DFT results

In experiments on TiNiSn (F-43m), the Poisson's ratio is 0.271 (half-Heusler, polycrystal, RUS) and the Debye temperature is 417 K (calorimetric, low-temperature specific heat).
Q: What does PBE give for half-Heusler TiNiSn in F-43m?
A: The Poisson's ratio (Hill) is 0.269, the aggregate compressional wave velocity VP is 5.506 km s⁻¹, the isotropic aggregate VS is 3.094 km s⁻¹ and the elastic Debye temperature θD is 394.4 K.

Q: What does PBE give for half-Heusler VRuSb in F-43m, no. 216?
A: The Poisson's ratio (Hill) is 0.365, the aggregate compressional wave velocity VP is 5.242 km s⁻¹, the isotropic aggregate VS is 2.419 km s⁻¹ and the elastic Debye temperature θD is 307.7 K.